Computed values

formula & symmetry & system & method & remark & V/N [Å^3/atom] & experiment \\
\hline
C$_5$H$_5$BrClN & #29 & under 1 GPa & rVV10 & - & 11.6 & C5H5BrClN (Pca21) at ambient pressure: volume = 12.89 Å³/atom (297 K, diffraction) \\
α-CF4 & C2/c & at 2 GPa & HSE06+D3 & doubtful: two programs disagree under rVV10 & 11.3 & CF4 (C2/c) at ambient pressure: volume = 13.32 Å³/atom (diffraction) \\
rhombohedral potassium niobate & #160 & (11-20) in-plane biaxial strain of -4.5% & r2SCAN+D3(BJ) & - & 12.1 & unstrained KNbO3 (P4mm): volume = 12.98 Å³/atom (diffraction) \\
CuPbF$_4$ & #12 & - & SevenNet-0 (machine-learned potential) & - & 16.0 & - \\
Sr$_4$As$_2$ClBr & #2 & under 6 GPa & PET-MAD-S 1.6 (machine-learned potential) & - & 27.6 & - \\
Sn$_2$Ge$_9$Si$_5$ & #160 & - & r2SCAN & - & 23.3 & - \\
IrAsTe & #29 & -0.75% strain applied along the [010] axis & PBEsol & - & 19.5 & - \\
Pd8Al & I4/mmm & - & PBEsol & - & 14.4 & - \\
TaHfScO$_6$ & #163 & (0001) in-plane biaxial strain of -2.25% & PBEsol & - & 11.8 & - \\
Sn13C & I-4m2 & at 4 GPa & PBEsol & - & 29.4 & - \\
CrTa$_2$Ba$_3$O$_9$ & #164 & - & MACE-MPA-0 (machine-learned potential) & - & 14.0 & - \\
cubic magnesium germanide & - & - & r2SCAN & - & 21.4 & - \\
AgCrZr$_2$ & #123 & - & LDA & - & 17.5 & - \\
C & R-3m & -0.5% uniaxial strain along [0001] & vdW-DF3-opt1 & - & 8.8 & unstrained C (Fd-3m): volume = 5.67 Å³/atom (diffraction) \\
rock salt yttrium monocarbide & - & - & HSE06 & - & 16.3 & - \\
V3PbC & Cmcm & - & PBEsol & - & 14.0 & - \\
NiCeGe & #194 & - & PBEsol & - & 18.5 & NiCeGe (Pnma): volume = 18.83 Å³/atom (diffraction) \\
Al$_5$NiCoTa & #25 & - & AM05 & - & 13.7 & - \\
Cd$_2$Pb$_3$S$_5$ & #166 & - & PBEsol & - & 23.2 & - \\
MnNaKCl$_6$ & #149 & - & HSE06 & - & 29.2 & - \\
AlMn$_4$C$_2$As & #187 & ferromagnetic & r2SCAN+rVV10 & - & 11.3 & - \\
iron & #225 & +1% strain applied along the [111] axis & EAM (force field) & - & 12.3 & unstrained Fe (Fm-3m): volume = 11.58 Å³/atom (diffraction) \\
AuAgRh$_2$Ba$_4$N$_2$ & #139 & - & r2SCAN & - & 25.1 & - \\
IrSrBaO$_4$ & #107 & - & PBEsol & doubtful & 14.3 & - \\
V$_2$Nb$_2$C$_3$ & #12 & - & r2SCAN & - & 11.4 & - \\
Cu3Au-type Pt$_3$Ti & - & - & PBEsol & - & 14.8 & volume = 14.80 Å³/atom (diffraction) \\
Al$_2$In$_4$P$_3$Sb$_2$As & #146 & (10-10) in-plane biaxial strain of -0.75% & r2SCAN & - & 26.8 & - \\
Sn$_4$CuPt$_3$Ba$_2$ & #115 & under 0.5 GPa & HSEsol & - & 23.1 & - \\
WY$_6$O$_{12}$ & #148 & under 4 GPa & r2SCAN & - & 13.2 & WY6O12 (R-3) at ambient pressure: volume = 13.48 Å³/atom (diffraction) \\
Nb2Cu & P63/mmc & at 10 GPa & r2SCAN & - & 15.2 & - \\
WV$_2$HfO$_{10}$ & #75 & - & PET-MAD-S 1.6 (machine-learned potential) & - & 13.2 & - \\
Sn$_5$In$_2$Ti$_4$Ge & #8 & - & PBEsol & - & 19.8 & - \\